crystal  space group  case  theory  remark  V/N [Å³/atom]  observed
trigonal MgLi2SiO4  P-3m1  -  rigid-ion Morse (force field)  -  11  MgLi2SiO4 (P21/c): volume 10.51 Å³/atom (diffraction)
monoclinic ordered Ge0.5Si0.5O2  C2  C2-ordered, unlike-pair fraction 12%  DFT (PBE)  doubtful: the cells may differ in a second way, such as a distortion that only some of them made, so their differences needn't come from the stated change  16  -
trigonal TiSnSi2O8  P3  P3-ordered, unlike-pair fraction 50%  DFT (PBE)  -  20  -
trigonal Ga2AlAs3  P3m1  ε_[11-20] = +1%, uniaxial  DFT (PBEsol)  -  23  -
orthorhombic Ta2TiIrO8  Imm2  -  DFT (PBE)  -  12  -
monoclinic ordered Sn0.4Ge0.6Te  C2/m  (001) in-plane biaxial strain of +1.5%  MACE-MPA-0 (machine-learned potential)  -  30  -
monoclinic ordered GaP0.625As0.375  Pm  -  GFN1-xTB (tight binding)  -  23  -
hexagonal ZrScInC  P-6m2  -  r2SCAN meta-GGA  -  18  -
γ-InSe  R3m  ε_[11-20] = -1%, uniaxial  PET-MAD-S 1.6+D3(BJ) (machine-learned potential)  -  29  -
trigonal ordered Si0.5Ge0.25Sn0.25  P3m1  (0001) in-plane biaxial strain of -1.5%  DFT (PBE)  -  24  -
InS  P63/mmc  -  vdW-DF-cx  -  27  InS (Pnnm): volume 23.29 Å³/atom (diffraction)
cubic CdO  F-43m  (001) in-plane biaxial strain of +1.5%  LAK  -  17  unstrained CdO (Fm-3m): volume 12.94 Å³/atom (diffraction)
SnGe  P63mc  at 6 GPa  DFT (PBEsol)  -  26  -
monoclinic MnFe2PdNi2  Cm  -  SevenNet-l3i5 (machine-learned potential)  -  13  -
CoAg  Cmmm  -  EAM (force field)  -  14  -
cubic Hf3Sn  Fm-3m  -  DFT (PBE)  -  22  -
zincblende CdS  -  -  DFT (PBEsol)  -  25  volume 24.81 Å³/atom (diffraction)
trigonal Au5CuSn6  P-3m1  -  r2SCAN meta-GGA  -  22  -
triclinic ordered ZnSn0.25Ge0.25Si0.5N2  P1  -  DFT (PBE)  -  12  -
cubic KNbO3  -  -  DFT (PBEsol)  -  13  KNbO3 (P4mm): volume 12.98 Å³/atom (diffraction)
Na3Fe3GeO8  P2/m  -  DFT (PBEsol)  -  11  -
Li2TaNbO6  R-3  +2% uniaxial strain along [1-100]  DFT (PBEsol)  -  11  -
NiPdCu2In2  P-6m2  -  DFT (PBE)  -  16  -
trigonal Cr5VC4  P-3m1  -  PET-OMat-S (machine-learned potential)  -  10  -